Computed values

With MEAM (force field), we obtain for 4H hexagonal elemental silver (relaxed from P63/mmc) a mean atomic volume of 16.9 Å3/atom. In the lab, Ag (P63/mmc) shows a volume of 18.04 Å³/atom (diffraction).
With DFT (r2SCAN), we obtain for ordered Hf0.5Zr0.5Cl4 (P2, no. 3) (remark: doubtful) a CBM effective mass of 5.90 m_0.
Calculations on indium (In) (I4/mmm, no. 139) with AM05 yield a calculated bandgap of 0.00 eV. When it is measured, the band gap is 0 eV (a metal, no gap).
Calculations on Sr2Pb2ZrSnTi2O12 (I4mm, no. 107) ((110) biaxial strain, ε = -1%) with DFT (PBEsol) yield a calculated E_g^dir of 1.804 eV.